{"compound": "In4PN2Sb", "space_group": "I-4", "method": "r2SCAN", "lattice parameter a [angstrom]": 5.662, "c lattice constant [angstrom]": 10.86, "ρ [g/cm^3]": 6.106, "average nearest-neighbor distance [angstrom]": 2.322, "average nearest-neighbor distance around In (CN = 2) [angstrom]": 2.209}
{"compound": "Pd2CuNiIn4Bi2", "space_group": "P3m1", "system": "2 + 2 superlattice", "method": "r2SCAN", "near-Fermi-level density of states (DOS, window half-width ≈ 0.4 eV) [states/eV per atom]": 0.434}
{"compound": "SrNi3", "space_group": "R-3m", "method": "PET-OMat-S (machine-learned potential)", "single-crystal elastic constant C44 [GPa]": 15.41, "largest normal-mode wavenumber at the simulation cell's Brillouin-zone center [1/cm]": 272.8, "Poisson's ratio νH in the Hill approximation": 0.292, "longitudinal acoustic velocity (polycrystalline average) [km s⁻¹]": 4.481, "isotropic aggregate VS [km s⁻¹]": 2.429, "Debye characteristic temperature from elastic data [K]": 306.8}
{"compound": "Co2TiSi2", "space_group": "I4/mmm", "method": "PBEsol", "near-Fermi-level density of states (DOS, window half-width ≈ 0.4 eV) [states/eV per atom]": 0.638}
{"compound": "CuAgSc2S4", "space_group": "I-4", "system": "1 + 1 superlattice", "method": "HSE06", "median optical transition energy E_med [eV]": 6.134}
{"compound": "MnNiS2", "space_group": "P-4m2", "method": "LDA", "near-Fermi-level density of states (DOS, window half-width ≈ 0.4 eV) [states/eV per atom]": 0.604}
{"compound": "germanium phosphide", "system": "two-dimensional (2D) nanosheet, two layers, parallel, P over P", "method": "rVV10", "E_vac − E_CBM [eV]": 4.90}
{"compound": "Sr2CaMgPb2", "space_group": "Pmc21", "system": "1 + 1 superlattice", "method": "r2SCAN", "average nearest-neighbor distance around Mg (CN = 4) [angstrom]": 3.109}
{"compound": "Cr2TiTe2Se2", "space_group": "Cm", "system": "1 + 1 superlattice", "method": "PET-OMat-S (machine-learned potential)", "Debye characteristic temperature from elastic data [K]": 268.4}
{"compound": "ScTi2Co", "space_group": "P21/m", "method": "MACE-MPA-0 (machine-learned potential)", "bulk modulus B [GPa]": 94}
{"compound": "fluorite-type tin dioxide", "measured": "SnO2 (P42/mnm): volume = 11.91 Å³/atom (diffraction)", "method": "PET-OMat-S (machine-learned potential)", "average volume per atom [A^3/atom]": 11.4}
{"compound": "manganese disulfide", "space_group": "P63/mmc", "method": "HSE06+D3(BJ)", "magnetic moment per atom [Bohr magnetons per atom]": 1.00}